First-principles data

crystal	symmetry	case	experiment	functional	remark	result
chalcopyrite AgAlS2	I-42d	at 1 GPa	AgAlS2 (I-42d) at ambient pressure: band gap 3.13 eV (single crystal, room-temperature gap)	OFR2	-	calculated minimum vertical band gap 2.113 eV
SrCu2O3	Cmmm	+1.2% shear strain between [001] and [010]	-	DFT-PBEsol	-	electronic DOS in a window of about ±0.2 eV centered on the Fermi energy 0.312 states/eV per atom; strain energy 0.109 meV atom⁻¹; τ_shear 0.224 GPa
LiInC	P63/mmc	-	-	DFT-PBEsol	-	ρ 5.039 g/cm^3; mean nearest-neighbour distance 2.382 Å; a 3.745 Å; c 7.260 Å; mean distance between the indium site and the 3 closest atoms 2.162 Å
vanadium palladium telluride VPd5Te	P4/mmm, tetragonal	-	-	MACE-MPA-0 (machine-learned potential)	-	modulus of rigidity (Hill average) 43.01 GPa; E_VRH 114.0 GPa; maximum phonon frequency at Γ (simulation cell) 201.4 cm⁻¹; VRH Poisson's ratio 0.326; aggregate compressional wave velocity VP 4.098 km s⁻¹; speed of sound (shear waves, polycrystal) 2.083 km s⁻¹
Mo-Rh-Al compound Mo2RhAl	P4/mmm, tetragonal	-	-	hybrid DFT (HSE06)	-	second-order elastic constant C13 182.9 GPa; second-order elastic constant C33 316.5 GPa; second-order elastic constant C44 162.8 GPa; VRH Poisson's ratio 0.295; aggregate compressional wave velocity VP 6.554 km s⁻¹; speed of sound (shear waves, polycrystal) 3.533 km s⁻¹
laitakarite (Bi4Se3)	R-3m, rhombohedral	uniaxial strain ε = +1.2% along [11-20]	-	r²SCAN+D3(BJ)	-	strain energy 0.737 meV atom⁻¹; σ (uniaxial, tension positive) 0.640 GPa
OsO2F4	P6_1, hexagonal	(0001) plane strained biaxially by +1.5%, remaining dimensions unchanged	-	DD-RSH-CAM	-	calculated minimum vertical band gap 6.183 eV
PbCdS2	P3m1	-	-	HSE06@PBE	-	calculated band gap 1.83 eV
Mg-Pd-Cu compound Mg4PdCu3	P4/mmm, tetragonal	-	-	DFT (r2SCAN)	-	K0 83 GPa
C6H22F4N2Sn	P-1	-	-	r²SCAN+D3(BJ)	-	formation energy from the elements -0.60 eV/atom
orthorhombic zinc silicon nitride	Pna2_1, orthorhombic	-	-	hybrid DFT (HSE06)	-	calculated band gap 4.84 eV
In3BN4	P-6m2, hexagonal	-	-	PET-OMAD-S (machine-learned potential)	without LO-TO splitting	highest optical phonon frequency at Γ 841 cm⁻¹
Pt-Au-Ni compound Pt4AuNi5	P4/mmm, tetragonal	-	-	PET-OMat-S (machine-learned potential)	-	K0 201 GPa
Mn-Fe compound MnFe	P-6m2, hexagonal	P-6m2 ordering, 64% unlike pairs	-	DFT (r2SCAN)	-	electronic DOS in a window of about ±0.2 eV centered on the Fermi energy 0.386 states/eV per atom; spin polarisation near the Fermi level -20.72 %; largest atomic spin magnetic moment 3.707 Bohr magnetons
Sn2ZrS4Te2	P-3m1, trigonal	at 8 GPa	-	HSEsol	-	electronic DOS in a window of about ±0.2 eV centered on the Fermi energy 0.214 states/eV per atom
MnCN2	P-6m2	-	-	DFT-PBEsol	-	net spin moment 0.00 μB/atom